DFT results

B3PW91 gives Ba2AlBiO6 (#139) (lattice parameters set to Sr2AlBiO6 values) a computed E_g of 2.29 eV. optB88-vdW predicts that GeIn2Te4 (#166) (lattice parameters set to GeBi2Te4 values) has a computed E_g of 0.00 eV. PET-OMat-S (machine-learned potential) gives In2Al3As3Sb2 (#44) an arithmetic mean of the Voigt and Reuss shear moduli of 27.12 GPa, a polycrystalline Young's modulus (Hill) of 69.33 GPa, a polycrystalline Poisson's ratio ν (Hill average) of 0.278, an empirical Vickers hardness estimate of 4.096 GPa, a v_L (polycrystal) of 4.400 km/s and an aggregate shear-wave velocity V_S of 2.440 km/s. TM predicts that magnesium germanium nitride (#166) (+1% strain along the [1-100] axis, no transverse cell relaxation) has a computed E_g of 2.51 eV. When MgGeN2 (Pna21) is measured, the band gap is 4.28 eV (film, optical transmittance).